Computed values

HSE06@PBE run on 2H-tungsten ditelluride in P6_3/mmc finished: computed VBM–CBM gap = 1.2 eV [expt.: WTe2 (6-layer polytype, Pmn21): band gap 0.03 eV (film, doped, 2 layers, 10 K, ARPES)]
PBE0@PBE run on (010)-oriented ordered Ge0.5Si0.5O2 surface in Cmmm, thickness t = 12.3 Å finished: computed VBM–CBM gap = 5.0 eV
r2SCAN+D4 run on CdO in F-43m, (110) surface, 7.3 Å film finished: computed VBM–CBM gap = 0.9 eV [expt.: bulk CdO (rock-salt, Fm-3m): band gap 0.8 eV (298 K, indirect)]
rev-vdW-DF2 run on NbSTe in R3m, sheet, 4 layers finished: computed VBM–CBM gap = 0.0 eV
HSE06@PBE run on (110)-oriented HfSnO4 surface in I4_1md, thickness t = 9.6 Å finished: computed VBM–CBM gap = 4.1 eV
DFT (PBE) run on (010)-oriented Ti2CN surface in Pmmn, thickness t = 8.5 Å finished: computed VBM–CBM gap = 0.0 eV
DFT (PBE) run on CoCu in P-3m1 finished: computed VBM–CBM gap = 0.0 eV
HSEsol run on antimony trisulfide in R-3m finished: computed VBM–CBM gap = 0.5 eV [expt.: Sb2S3 (Pnma): band gap 1.7 eV (0 K)]